Calculated properties

AuRb2Cl (space group Cmcm), uniaxial [010] strain of +2.4%; TM; mean atomic volume 36.0 Å3/atom
Mg2Ca4Sb3As (space group Cm); r²SCAN; mean atomic volume 29.2 Å3/atom
W2VMo (space group F-43m); HSEsol; mean atomic volume 14.7 Å3/atom
GaPt2Zr2Sb (space group I-42d), under 1 GPa; PBEsol; mean atomic volume 20.2 Å3/atom
GeSi3 (space group R3m), +0.8% biaxial strain in the (0001) plane; GFN1-xTB (tight binding); mean atomic volume 22.8 Å3/atom
AgHg2InS4 (space group I-42m), +3% uniaxial strain along [001]; r²SCAN+SOC; mean atomic volume 25.3 Å3/atom
AlGa3BAs5 (space group Imm2); r²SCAN; mean atomic volume 20.9 Å3/atom
aluminum monoxycarbide (space group R-3m), under biaxial strain of +3% in the (11-20) plane; MACE-MPA-0 (machine-learned potential); mean atomic volume 10.7 Å3/atom
BeMgSrN2 (space group I4mm); PBEsol; mean atomic volume 14.4 Å3/atom
Sn4CuNi (space group P4/mmm); AM05; mean atomic volume 20.8 Å3/atom
ordered Ba0.5Sr0.25Ca0.25 (space group Cmm2); vdW-DF3-opt1; mean atomic volume 50.5 Å3/atom
tetragonal Fe2B (space group I4/mcm); HSE06; mean atomic volume 9.5 Å3/atom [observed: volume 9.24 Å³/atom (diffraction)]
PbPtPO6 (space group P312); PBEsol; mean atomic volume 12.5 Å3/atom
CoZn2MnSe4 (space group P-42m), uniaxial [001] strain of -0.75%; PBEsol (remark: doubtful); mean atomic volume 21.1 Å3/atom
In2S2Te (space group I41md); r²SCAN0; mean atomic volume 31.7 Å3/atom
Ag8ScZr (space group P4/m); OFR2; mean atomic volume 17.4 Å3/atom
TiMnPt2 (space group I4/mmm); HSE06; mean atomic volume 15.1 Å3/atom
ScBa2AsS3O3 (space group Fmm2); vdW-DF2; mean atomic volume 21.1 Å3/atom
Sn2CdZnMg2O8 (space group Imm2); HSE06; mean atomic volume 12.1 Å3/atom
HgAg2SiTe4 (space group Pmn21); MACE-MPA-0 (machine-learned potential); mean atomic volume 32.8 Å3/atom
PtCu3 (space group Pmm2); MS-PBEl; mean atomic volume 12.5 Å3/atom
CuBaAs (space group P-6m2); vdW-DF2; mean atomic volume 27.9 Å3/atom
ordered In0.25Ga0.75P (space group Pm), under 3 GPa; PET-OMat-S (machine-learned potential); mean atomic volume 21.4 Å3/atom
AlGa2In2As2P3 (space group Cm); PBEsol; mean atomic volume 23.1 Å3/atom